Measurements on TaC (Fm-3m) at ambient pressure find a volume of 11.04 Å³/atom (diffraction). With r2SCAN, we obtain for B1 TaC (pressurized to 16 GPa) a volume per atom of 10.6 A^3/atom.